First-principles data

* MoCa₂O₅ (C2, no. 5): DFT-r2SCAN (remark: doubtful) m_h* (harmonic average over directions) 2.460 m_0
* CaBaAs₂ (P6̄m2, no. 187), +2% uniaxial strain along [1-100], other dimensions held: DFT-HSE06 (remark: without LO-TO splitting) maximum zone-center phonon frequency (no LO-TO splitting) 227 cm^-1
* Ga₃InTe₃S (P3m1, no. 156), -1% biaxial strain in the (0001) plane: SCAN+rVV10 total energy per atom referenced to zero strain 1.573 meV per atom, mean in-plane stress σ_∥ (positive = tensile) -0.881 GPa
* ScAgGa (P-6m2): DFT-PBEsol calculated energy band gap 0.00 eV
* famatinite-type GaIn₃As₄ (I4̄2m, no. 121): WC volume 27.3 Å³/atom
* K₅H₄F (C2/m, no. 12): HISS (remark: doubtful) m_e* 0.65 m_0
* Al₃Fe₅ (Im3̄m, no. 229): r2SCAN+rVV10 magnetic moment 1.49 μB per atom
* In₆P₃AsSb₂ (P3m1, no. 156), -1.5% uniaxial strain along [1-100], other dimensions held: DFT-PBEsol (remark: without LO-TO splitting) maximum zone-center phonon frequency (no LO-TO splitting) 316 cm^-1
* NaYO₂ (sodium yttrium oxide) (R3m, no. 160): DFT-HSE06 volume 14.3 Å³/atom; vs lab value: NaYO2 (C2/c): volume 13.62 Å³/atom (diffraction)
* TiRuGe (P63/mmc): DFT-r2SCAN D_calc 8.473 g/cc, mean nearest-neighbor separation 2.558 angstrom, lattice constant a 4.342 angstrom, c-axis lattice parameter 5.318 angstrom, ⟨d_NN⟩ (Ru site, 11-fold coordination) 2.715 angstrom
* rock-salt ZrC (Fm-3m), -1.5% biaxial strain in the (110) plane: MS2 volume 12.7 Å³/atom; vs lab value: unstrained ZrC (Fm-3m): volume 12.98 Å³/atom (298 K, diffraction)
* A15 V3Sn (Pm-3n), +0.5% biaxial strain in the (001) plane: CHGNet 0.3.0 (machine-learned potential) frequency of the lowest Γ-point optical mode (negative values denote imaginary frequencies) 84.36 cm^-1